DFT results

At the GGA-PBEsol level, Li4Ag2ZnGe (space group No. 160) (-0.75% uniaxial strain along [0001]) shows an electronic DOS in a window of about ±0.2 eV centered on the Fermi energy of 0.251 states/eV per atom, a strain energy of 0.287 meV per atom and a uniaxial normal stress (compression negative) of -0.779 GPa.

According to GGA-PBEsol, CoPdGe2 (space group No. 4) (-3% biaxial strain in the (001) plane, other dimensions held) has an electronic DOS in a window of about ±0.2 eV centered on the Fermi energy of 0.506 states/eV per atom, a strain energy of 27.51 meV per atom and an average in-plane stress (σxx + σyy)/2 (tensile > 0) of -11.67 GPa.

According to PBE+D3(BJ), Al2NP (space group No. 115) (on the lattice of Ga2NP) (remark: doubtful) has an electronic DOS in a window of about ±0.2 eV centered on the Fermi energy of 0.084 states/eV per atom.

According to GGA-PBEsol, BaTi2Sb2S (space group No. 123) (+0.8% uniaxial strain along [001]) has an electronic DOS in a window of about ±0.2 eV centered on the Fermi energy of 0.936 states/eV per atom, a spin polarization around the Fermi energy of 26.90 %, a largest local spin magnetic moment μ_spin of 0.506 μB, a strain energy of 0.405 meV per atom and a uniaxial normal stress (compression negative) of 0.562 GPa.

According to GGA-PBE, HgAlO2 (space group No. 166) (at 8 GPa) has an electronic DOS in a window of about ±0.2 eV centered on the Fermi energy of 0.327 states/eV per atom and a mean Fermi velocity ⟨vF⟩ of 3.914 10⁵ m/s.

At the SCAN level, Al4C2Sn (space group No. 160) shows an electronic DOS in a window of about ±0.2 eV centered on the Fermi energy of 0.205 states/eV per atom.

At the GGA-PBE level, W3Mn (space group No. 166) (on the lattice of W3Re) shows an electronic DOS in a window of about ±0.2 eV centered on the Fermi energy of 0.829 states/eV per atom, a mean Fermi velocity ⟨vF⟩ of 4.166 10⁵ m/s, a spin polarization around the Fermi energy of 44.48 % and a largest local spin magnetic moment μ_spin of 1.812 μB.

According to GGA-PBEsol, InBSb2 (space group No. 115) (+3% biaxial strain in the (100) plane) has an electronic DOS in a window of about ±0.2 eV centered on the Fermi energy of 0.266 states/eV per atom, a mean Fermi velocity ⟨vF⟩ of 5.665 10⁵ m/s, a strain energy of 12.30 meV per atom and an average in-plane stress (σxx + σyy)/2 (tensile > 0) of 2.012 GPa.

At the RPBE level, ordered In0.5Al0.5 (space group No. 166) (at 8 GPa) shows an electronic DOS in a window of about ±0.2 eV centered on the Fermi energy of 0.391 states/eV per atom and a mean Fermi velocity ⟨vF⟩ of 14.58 10⁵ m/s.

According to GGA-PBE, melonite (nickel ditelluride) has an electronic DOS in a window of about ±0.2 eV centered on the Fermi energy of 0.527 states/eV per atom and a mean Fermi velocity ⟨vF⟩ of 6.059 10⁵ m/s.

At the r²SCAN level, Ni3Zn3GaAs (space group No. 38) (on the lattice of Ni3Zn3GaSb) shows an electronic DOS in a window of about ±0.2 eV centered on the Fermi energy of 0.468 states/eV per atom.

According to GGA-PBE, PtNiGeSi (space group Pm) (+1.5% uniaxial strain along [010], other dimensions held) has an electronic DOS in a window of about ±0.2 eV centered on the Fermi energy of 0.332 states/eV per atom, a strain energy of 1.630 meV per atom and a uniaxial normal stress (compression negative) of 2.576 GPa.

At the LDA level, KMnP (space group No. 129) (-3% biaxial strain in the (001) plane) (remark: not the ground state) shows an electronic DOS in a window of about ±0.2 eV centered on the Fermi energy of 0.659 states/eV per atom, a spin polarization around the Fermi energy of -30.90 % and a largest local spin magnetic moment μ_spin of 1.619 μB. Experiment gives unstrained KMnP (P4/nmm) an ordered moment of 3.96 μB (powder, for Mn, 12 K, neutron diffraction).

At the WC level, blue gold (AuIn2) shows an electronic DOS in a window of about ±0.2 eV centered on the Fermi energy of 0.349 states/eV per atom and a mean Fermi velocity ⟨vF⟩ of 11.36 10⁵ m/s.

According to revPBE+D3(BJ), TeSe (space group F-43m) has an electronic DOS in a window of about ±0.2 eV centered on the Fermi energy of 0.976 states/eV per atom, a mean Fermi velocity ⟨vF⟩ of 4.692 10⁵ m/s and an energy difference ΔE with respect to the C2 phase of 612.9 meV per atom.

At the LDA level, ZrTi2N3 (space group No. 71) (+1% biaxial strain in the (001) plane) shows an electronic DOS in a window of about ±0.2 eV centered on the Fermi energy of 0.430 states/eV per atom.

According to vdW-DF-cx, MnFePtNi5 (space group P4/mmm) has an electronic DOS in a window of about ±0.2 eV centered on the Fermi energy of 0.825 states/eV per atom, a spin polarization around the Fermi energy of -30.95 % and a largest local spin magnetic moment μ_spin of 3.276 μB.

According to GGA-PBEsol, a free-standing 2D crystal of niobium diselenide (NbSe2) (on the lattice of MoSe2) has an electronic DOS in a window of about ±0.2 eV centered on the Fermi energy of 1.043 states/eV per atom.

At the GGA-PBE level, delta′-niobium nitride shows an electronic DOS in a window of about ±0.2 eV centered on the Fermi energy of 0.205 states/eV per atom, a mean Fermi velocity ⟨vF⟩ of 4.490 10⁵ m/s and a ΔE relative to the B1 phase of -152.8 meV per atom.

At the r²SCAN+rVV10 level, GaBAsSb (space group No. 25) (on the lattice of InBAsSb) shows an electronic DOS in a window of about ±0.2 eV centered on the Fermi energy of 0.425 states/eV per atom and a mean Fermi velocity ⟨vF⟩ of 6.614 10⁵ m/s.

According to GGA-PBE, In3PSb2 (space group I4/mmm) (+1.6% uniaxial strain along [001]) has an electronic DOS in a window of about ±0.2 eV centered on the Fermi energy of 0.601 states/eV per atom, a strain energy of 1.221 meV per atom and a uniaxial normal stress (compression negative) of 0.890 GPa.

According to r²SCAN, NaMgNdHg (space group F-43m) (remark: not the ground state) has an electronic DOS in a window of about ±0.2 eV centered on the Fermi energy of 1.841 states/eV per atom, a mean Fermi velocity ⟨vF⟩ of 1.726 10⁵ m/s, a spin polarization around the Fermi energy of 49.31 % and a largest local spin magnetic moment μ_spin of 3.285 μB.

At the WC level, NbTiN2 (space group No. 123) (+2% biaxial strain in the (100) plane, other dimensions held) shows an electronic DOS in a window of about ±0.2 eV centered on the Fermi energy of 0.466 states/eV per atom and a mean Fermi velocity ⟨vF⟩ of 7.733 10⁵ m/s.

At the r²SCAN level, Ti3LaB (space group No. 221) (remark: doubtful) shows an electronic DOS in a window of about ±0.2 eV centered on the Fermi energy of 1.177 states/eV per atom.